DFT results

| Formula | Space group | System | Functional | Remark | Result | lab value |
|---|---|---|---|---|---|---|
| GaNiPt2 | P4/mmm, tetragonal | - | PET-OMat-S (machine-learned potential) | - | G_Hill 71.15 GPa; Hill-averaged Young's modulus 190.4 GPa; C11 278.1 GPa; C12 161.9 GPa; C13 160.3 GPa; C33 244.9 GPa | - |
| Ni7W | Fm-3m, cubic | - | LDA | doubtful | magnetization M 0.00 μB per atom | - |
| O2Si | Ama2, orthorhombic | at 4 GPa | HSE06+BSE | - | ground-state direct-exciton binding energy 1.283 eV; refractive index n at 589 nm with electron-hole interaction 1.568 | O2Si (quartz, P3121) at ambient pressure: refractive index = 1.553 (at 589.3 nm, 293 K); O2Si (α-quartz, P3121) at ambient pressure: exciton binding energy = 0.6 eV (single crystal, approximate, absorption edge minus first exciton peak) |
| Fe2GeMn2Sc4Si3 | Pm, monoclinic | - | vdW-DF2 | - | magnetization M 0.52 μB per atom | - |
| Cl6GaSc | C2, monoclinic | - | GW (G0W0 from HSE06) | - | calculated minimum direct band gap 6.595 eV; median energy of optical transitions 12.32 eV | - |
| ClCuSSr | P4/nmm, tetragonal | - | HSE06 | - | density ρ 4.269 g/cm³; ⟨d_NN⟩ 2.681 Å; a 4.396 Å; unit-cell parameter c 8.804 Å; avg. NN distance at the Cl site (4 neighbors) 2.886 Å | - |
| C12H4F4At2O2 | P-1, triclinic | - | LDA | doubtful: it includes the strain energy of another functional's geometry | formation energy from the elements -0.37 eV atom⁻¹ | - |
| CaO | - | -1.2% biaxial strain in the (110) plane | HSE06 | - | calculated bandgap energy 5.26 eV | unstrained CaO (rock-salt, Fm-3m): band gap = 7.09 eV |
| Cs2F6LiRh | P-3m1, trigonal | - | r2SCAN | - | formation energy from the elements -2.68 eV atom⁻¹ | - |
| Ni2Pb4Pt | R-3m, rhombohedral | on the lattice of PtNi2Sn4 | r2SCAN | - | density of states within about 0.2 eV of the Fermi energy 0.382 states/eV per atom | - |
| Al2Ru | I4/mmm, tetragonal | - | r2SCAN | - | a 3.122 Å; unit-cell parameter c 8.445 Å; density ρ 6.255 g/cm³; ⟨d_NN⟩ 2.584 Å | Al2Ru (Fddd): density = 6.206 g/cm³ (X-ray) |
| Al4AsInSb4 | I-4, tetragonal | at 1 GPa | TASK | - | hole conductivity effective mass (directional harmonic mean) 0.233 m_e | - |
| Al2GaPAs2 | Imm2 | - | PBEsol | - | static k value 12.2 | - |
| AgAlO8Se2 | C2/m, monoclinic | at 2 GPa | PBEsol | - | effective mass of electrons 0.45 m_e | - |
| Cu3Se4V | Imm2, orthorhombic | - | HSE12s | - | calculated bandgap energy 0.00 eV | - |
| Sc3Ga2Al2N7 | R3m | +2.4% uniaxial strain along [11-20] | HSE06 | - | mean atomic volume 10.0 Å^3/atom | - |
| AsC2SnTa4 | P-6m2, hexagonal | - | r2SCAN | - | bulk modulus K 202 GPa | - |
| CrSi2 | P4/mmm | - | MACE-MPA-0 (machine-learned potential) | not the ground state; without LO-TO splitting | maximum zone-center phonon frequency (no LO-TO splitting) 362 1/cm | CrSi2 (P6222): highest zone-centre phonon = 456 cm⁻¹ (the highest Raman-active mode, at 295 K, by Raman spectroscopy, on a single crystal) |
| BaMg2Pd | Cmcm | - | LDA | doubtful: the k-mesh, or the interpolation on it, may be too coarse | density of states within about 0.2 eV of the Fermi energy 0.595 states/eV per atom | - |
| C6H11NO2 | Pna21, orthorhombic | at 8 GPa | r2SCAN+D3(BJ) | - | a 10.21 Å; lattice parameter b 5.729 Å; unit-cell parameter c 8.616 Å; density ρ 1.702 g/cm³; ⟨d_NN⟩ 1.104 Å; distance from oxygen to the closest atom in its first coordination shell 1.251 Å | - |
| MgRu2Ta | P4/mmm, tetragonal | - | PBEsol+SOC | - | density of states within about 0.2 eV of the Fermi energy 0.582 states/eV per atom; ⟨v_F⟩ 4.427 10⁵ m/s; G_Hill 94.08 GPa; Hill-averaged Young's modulus 240.9 GPa; C11 362.8 GPa; C12 137.0 GPa | - |
| CaCu4In | F-43m, cubic | +1% biaxial strain in the (110) plane | PBEsol | - | density of states within about 0.2 eV of the Fermi energy 0.458 states/eV per atom; strain energy E_s 1.470 meV atom⁻¹; average of the two in-plane principal stresses (tension taken as positive) 1.712 GPa | - |
| Au6GeRb2Sn | R3m, rhombohedral | - | r2SCAN | - | mean atomic volume 26.3 Å^3/atom | - |
| B2SeSn4Te | P-6m2, hexagonal | on the lattice of Sn4C2TeSe | r2SCAN | - | calculated bandgap energy 0.00 eV | - |